- 2H-ZnS, sheared by +1.5% between the [0001] and [1-100] axes: Stillinger-Weber (force field) elastic strain energy 0.284 meV per atom, stress in shear 0.309 GPa
- B1 CdS, biaxial ε∥ = -1%, (110) plane: LDA atomic volume 19.3 Å³/atom [measured: unstrained CdS (F-43m): volume 24.81 Å³/atom (diffraction)]